DFT results

| Crystal | Space group | System | Method | Remark | Result | experiment |
|---|---|---|---|---|---|---|
| Sr3Fe2O7 | Cmcm | (010) surface | r2SCAN meta-GGA | - | specific surface energy 0.64 J/m2 | - |
| CrB-type scandium monosilicide | Cmcm, orthorhombic | - | derived from the RPA on the volume (on r2SCAN's orbitals) | - | density (RPA) 3.37 g/cc | density = 3.363 g/cm³ (X-ray) |
| Ca2 Ga1 Ge1 N1 | P21/m, monoclinic | - | r2SCAN meta-GGA | - | bulk modulus K 59 GPa | - |
| BaNi2P2 | I4/mmm | - | isotropic Eliashberg theory in r2SCAN | - | superconducting critical temperature T_c (isotropic Migdal–Eliashberg, r2SCAN) 3.4 K | superconducting temperature = 4 K (122 type, approximate) |
| tetravanadium heptoxide (V4O7) | P-1, triclinic | - | r2SCAN+DMFT at 600 K, paramagnetic | - | largest single-axis instantaneous local moment from dynamical mean-field theory 2.18 μB; maximum persistent local magnetic moment along one axis in the paramagnetic state (DMFT) 1.93 μB | - |
| Au5 Cu2 | C2/c, monoclinic | - | r2SCAN meta-GGA | - | shear elastic modulus 22 GPa; Young's modulus 64 GPa | - |
| Ag2 Ga1 Ge1 La1 | P4/nmm, tetragonal | - | r2SCAN meta-GGA | - | formation enthalpy -0.46 eV/atom | - |
| tetraphosphorus nonasulfide (P4S9) | P21/c, monoclinic | - | diffusion Monte Carlo on cohesion (with LDA's fixed nodes) | - | DMC cohesive energy 3.26 eV/atom | - |
| silver tetracyanoborate (AgBC4N4) | P-43m, cubic | - | r2SCAN meta-GGA | - | magnetic moment per atom 0.00 μB per atom | - |
| Nd1 O6 Ru1 Sr2 | P21/c, monoclinic | - | r2SCAN meta-GGA | 4f moments left out | largest local moment 1.62 μB; magnetization 0.00 T; E(lowest non-FM order) − E(FM) -28 meV per magnetic atom | - |
| TiMn | Pm-3m | transition: Curie | r2SCAN disordered spins | - | mean-field Curie temperature from disordered local moments 821 K | - |
| Al4 As4 Cd1 S1 | Cm, monoclinic | - | r2SCAN+rVV10 | - | bulk modulus K 74 GPa | - |
| F5 Ga1 Mn1 | C2/c, monoclinic | - | r2SCAN+U | - | calculated density 4.08 g/cc; energy relative to competing phases 10 meV/atom | F5 Ga1 Mn1 (β, orthorhombic): density = 4.12 g/cm³ (297 K) |
| Ca5Rh19P12 | P-62m | - | r2SCAN meta-GGA | - | atomic volume 14.9 Å³/atom | volume = 14.81 Å³/atom (diffraction) |
| SnV2O6 | P-31m | - | r2SCAN meta-GGA | - | formation enthalpy -2.33 eV/atom | - |
| Al2 As3 In1 | Cc, monoclinic | - | HSE06 hybrid DFT | - | calculated direct band gap 2.04 eV | - |